Computed values

According to r2SCAN+U, Sr$_{12}$Mn$_6$O$_{23}$ in P$\bar{1}$, #2 (remark: the magnetic order is undecided) has a total magnetic moment per atom of 0.0 μ_B/atom. According to G₀W₀@r2SCAN (with r2SCAN's spin-orbit coupling added), CdSn$_3$Nb$_2$O$_9$ in Cm, #8 has a calculated G0W0+SOC direct band gap of 3.82 eV and a calculated difference between the direct and fundamental band gaps (G0W0+SOC) of 0.30 eV. According to DFT-HSE06, K$_2$ThTe$_3$ in C2/m, #12 (temperature: 300) has a HSE06 BTE lattice thermal conductivity κ$_L$ in the best-conducting direction at 300 K of 1.12 W/(m K), a HSE06-BTE average κ$_{lat}$ at 300 K with no isotope scattering of 0.87 W/(m K), a four-phonon scattering rate normalized to the total rate for heat-carrying phonons at 300 K (BTE at the HSE06 level) of 12.2 %, a HSE06 BTE mean free path Λ$_{50}$ at 50% thermal conductivity accumulation at 300 K of 16.5 nm, a lattice contribution to the a-axis thermal conductivity at 300 K (HSE06 + BTE) of 1.12 W/(m K) and a HSE06-BTE κ$_l$ ∥ b at 300 K of 0.90 W/(m K). At the DFT-r2SCAN level, CdMn$_4$Se$_8$ in F$\bar{4}$3m, #216 shows a cell volume per atom of 23 Å3/atom. At the r2SCAN with the coupling to phonons level, YO in R-3m shows a γ (r2SCAN, with SOC correction if any) of 0.93 mJ/(mol K²). At the DFT-r2SCAN level, YAu in Cmcm, #63 shows a mass per unit volume of 9.98 g/cm^3, a ΔE vs. competing phases of -92 meV/atom, a cohesive energy E$_c$ of 4.73 eV atom⁻¹ and a density of states at the Fermi level of 0.71 per eV per atom. According to r2SCAN+rVV10, InTeS in P2$_1$/c, #14 has a shear modulus of 16 GPa and a Young's modulus (Y) of 41 GPa. At the DFT-r2SCAN level, a (1 3 1)-oriented surface of Fe$_2$Co$_3$Al in Cmmm, #65 shows a specific surface energy of 2.6 J m-2. At the DFT-r2SCAN level, Pt$_2$CdZn in P4/mmm, #123 shows a λ⟨ω²⟩ (r2SCAN) of 27 meV² and an α²F-weighted log-average phonon energy from r2SCAN of 11.1 meV. According to DFT-HSE06, lithium beryllium silicate in C222$_1$, #20 has a calculated band gap of 7.7 eV. According to DFT-r2SCAN, Pd$_5$ZnP in P4/mmm, #123 has a signed spin polarisation of the current (majority +, minority −) of 0.00 %, a lowest plasma frequency ω$_p$ along any direction of 4.43 eV, a largest principal value of the plasma frequency tensor of 5.21 eV, a ρλ product of 15.4 10⁻¹⁶ Ω m², a ρλ figure of merit along the optimum axis of 12.0 10⁻¹⁶ Ω m² and a worst-axis ρλ product of 18.0 10⁻¹⁶ Ω m². According to r2SCAN+rVV10, with independent particles, Ti$_3$Mn in Immm, #71 has a thin-film extinction coefficient (k) at λ = 365 nm of 3.43 and a n$_{film}$(365 nm) of 2.93. According to Boltzmann equation in r2SCAN+U, Mn$_5$O$_8$ in C2/m, #12 has a relative contribution of phonon coherences to the lattice thermal conductivity at 300 K (BTE, r2SCAN+U) of 2.39 % and a mean fractional phonon linewidth ⟨Γ/ω⟩ at T = 300 K from r²SCAN+U of 1.0 %. At the DFT-HSE06 level, alpha-silver gallium oxide in R$\bar{3}$m, #166 (temperature: 300) shows a lattice thermal conductivity along the c axis at 300 K (BTE, HSE06) of 28.98 W/(m K). According to DFT-r2SCAN, LiLaF4 in I41/a has an E$_f$ of -4.0 eV atom⁻¹. According to DFT (LDA), V$_4$AlSn in Cmmm, #65 has a total magnetic moment per atom of 0.0 μ_B/atom. According to DFT-HSE06, cristobalite-type boron phosphate in I$\bar{4}$, #82 has a calculated direct gap E$_g$^dir of 9.93 eV. When IrSb2 (P21/c) is measured, the density is 10.98 g/cm³ (300 K). According to DFT-HSE06, IrSb$_2$ in P2$_1$/c, #14 has a calculated direct gap E$_g$^dir of 1.16 eV, a mass per unit volume of 11.00 g/cm^3 and a ΔE vs. competing phases of -98 meV/atom. In experiments on Cd4ZnTe5 (alloy, F-43m), the band gap is 1.57 eV (300 K, optical transmission cut-on). At the DFT-HSE06 level, Cd4ZnTe5 in R3m shows a calculated direct gap E$_g$^dir of 1.51 eV, a mass per unit volume of 5.62 g/cm^3 and a ΔE vs. competing phases of 12 meV/atom. At the DFT-HSE06 level, magnesium orthostannate in P$\bar{3}$m1, #164 shows a calculated band gap of 3.7 eV. According to DFT-r2SCAN, Mn3Fe13 in Amm2 has a max. atomic moment of 3.53 μ_B, a saturation magnetization of 2.21 T, an absolute value of the spin polarization at E$_F$ of 47 % and a min(E$_{non}$-FM) − E$_{FM}$ of -9 meV per magnetic atom. According to r2SCAN+rVV10, HgIn$_4$As$_4$Se in R3m, #160 (remark: without scattering by electrons) has a lattice thermal conductivity along the a axis at 300 K from the Boltzmann transport equation with r2SCAN of 3.58 W/(m K), a b-axis lattice thermal conductivity at 300 K from the Boltzmann transport equation with r2SCAN of 3.58 W/(m K), a c-axis lattice thermal conductivity at 300 K from the Boltzmann transport equation with r2SCAN of 1.06 W/(m K), an average lattice thermal conductivity κ$_L$ at 300 K without isotope scattering (Boltzmann transport equation, r2SCAN) of 2.75 W/(m K) and a lattice contribution to the thermal conductivity at 300 K, maximized over direction (Boltzmann equation, r2SCAN functional) of 3.58 W/(m K). At the r2SCAN+rVV10 level, a (10$\bar{1}$0)-oriented surface of Na$_7$Cd$_2$ in P$\bar{3}$m1, #164 shows a vacuum work function of 2.6 eV. According to r2SCAN+rVV10, LaAu$_3$In$_4$ in P4/mmm, #123 has a calculated band gap of 0.0 eV.